DFT results

When Cu₃MnP₂(011̄5) surface (R3̄m, #166) is calculated with DFT (r2SCAN), the work function is 4.88 eV.
When lithium indium telluride(110) surface (I4̄2d, #122) (against: water) is calculated with HSE06, as a correction to r²SCAN+rVV10, the ionisation energy by HSE06 is 6.01 eV and the electron affinity by HSE06 is 3.54 eV.
When ordered W₀.₅Mo₀.₅Se₂ (Ama2, #40) is calculated with r²SCAN+rVV10, the formation energy is -0.66 eV/atom.
We ran DFT (r2SCAN) on Nb₃Mg₂Tl₃O₁₄ (R3̄m, #166) and found that its volume is 12.5 Å³/atom.
We ran r²SCAN+rVV10 on Tl₃SbS₃(101̄1) surface (R3m, #160) and found that its surface energy is 0.26 J/m2.
When Rh₇Mg₄P₆ (Im3̄m, #229) is calculated with DFT (r2SCAN), the formation energy is -0.84 eV/atom.
When Hf11Al3B16 (P-6m2) is calculated with DFT (r2SCAN), the density is 10.34 g/cm³, the energy above competing phases is 44 meV/atom, the cohesive energy is 6.90 eV/atom and the states at Fermi level is 0.22 per eV per atom.
We ran DFT-PBEsol on Co₃ScB₂ (P6/mmm, #191) and found that its volume is 9.9 Å³/atom. Experimentally, it has a volume of 10.27 Å³/atom (diffraction).
We ran hybrid DFT (HSE06) on Cd₃Ca₅O₈ (R3̄m, #166) and found that its computed band gap is 3.77 eV.
We ran DFT (r2SCAN) on ZnCdNi₆B₄ (C2/m, #12) and found that its formation energy is -0.24 eV/atom.
We ran DFT (r2SCAN) on Ta₅Ca₂C₆ (R3̄m, #166) and found that its density is 10.18 g/cm³, its cohesive energy is 7.39 eV/atom and its states at Fermi level is 0.305 per eV per atom.
When NbHf₂C₂N (P3̄m1, #164) (non-spin-polarized) is calculated with DFT (r2SCAN), the volume is 11.8 Å³/atom.
When SrZnPF (P4/nmm) is calculated with DFT (r2SCAN), the density is 4.65 g/cm³, the energy above competing phases is -8 meV/atom and the cohesive energy is 4.00 eV/atom.
When Lu2TaAlC2 (P63/mmc) is calculated with DFT (r2SCAN), the bulk modulus is 132 GPa.
We ran DFT (r2SCAN) on V₅S₆ (C2/m, #12) and found that its net magnetic moment is 0.00 μB/atom.
When Pt₉Re₃B₄ (P6̄2m, #189) is calculated with DFT (r2SCAN), the density is 18.22 g/cm³, the energy above competing phases is 177 meV/atom, the cohesive energy is 6.26 eV/atom and the states at Fermi level is 0.41 per eV per atom.